- lithium oxychloride [Pm-3m, No. 221]: PBE+D3 (remark: without LO-TO splitting) top zone-centre optical mode 593 1/cm
- SbVBr8 [P2, No. 3]: PBE+D3(BJ) (remark: without LO-TO splitting) top zone-centre optical mode 294 1/cm
- LuGaO3 [Cm, No. 8]: SevenNet-0 (machine-learned potential) (remark: without LO-TO splitting) top zone-centre optical mode 766 1/cm
- anatase-type zirconia: DFT-PBEsol (remark: without LO-TO splitting) top zone-centre optical mode 616 1/cm; vs measured: ZrO2 (monoclinic, P21/c): highest zone-centre phonon = 753 cm⁻¹ (powder, Raman spectroscopy)
- PdNiSi [P63/mmc]: revPBE (remark: without LO-TO splitting) top zone-centre optical mode 353 1/cm
- BaSrHfTiO6 [Pmmm, No. 47]: MACE-MPA-0+D3(BJ) (machine-learned potential) (remark: without LO-TO splitting) top zone-centre optical mode 774 1/cm
- ScGa2AlN4 [Cm, No. 8]: PET-MAD-S 1.6 (machine-learned potential) (remark: without LO-TO splitting) top zone-centre optical mode 717 1/cm
- GaAlNP [P3m1, No. 156]: DFT-PBEsol (remark: without LO-TO splitting) top zone-centre optical mode 660 1/cm
- ordered In0.75Ga0.25N [P3m1, No. 156], on the lattice of In3ScN4: DFT (r2SCAN) (remark: without LO-TO splitting) top zone-centre optical mode 635 1/cm
- Pt3Pd3GeSi2 [P-62m, No. 189]: PET-OMat-S (machine-learned potential) (remark: without LO-TO splitting) top zone-centre optical mode 389 1/cm
- Cd2PI [P3m1, No. 156], +1% uniaxial strain along [11-20]: DFT (LDA) (remark: without LO-TO splitting) top zone-centre optical mode 304 1/cm
- Ti5SiN8 [R-3m, No. 166]: PET-MAD-S 1.6 (machine-learned potential) (remark: without LO-TO splitting) top zone-centre optical mode 834 1/cm